Computed values

Sr2TiRuO6 (space group P4/mmm), at 2 GPa by HSE06 hybrid DFT (remark: doubtful) -> largest spin moment on one atom 1.125 μB
rhombohedral SiSn (space group R-3m), +1% biaxial strain parallel to (11-20) by GW (G0W0 from PBE) -> computed smallest direct gap 0.823 eV
Sc4CuAgAl2 (space group P4/mmm), +1% biaxial strain in the (001) plane by MACE-MPA-0 (machine-learned potential) -> energy relative to the unstrained cell 1.160 meV/atom, mean in-plane stress, positive in tension 0.973 GPa
hexagonal diamond (C), +0.8% biaxial strain parallel to (0001) by revPBE+D3(BJ) -> volume 5.7 Å³ per atom [lab value: unstrained C (P63/mmc): volume = 5.66 Å³/atom (diffraction)]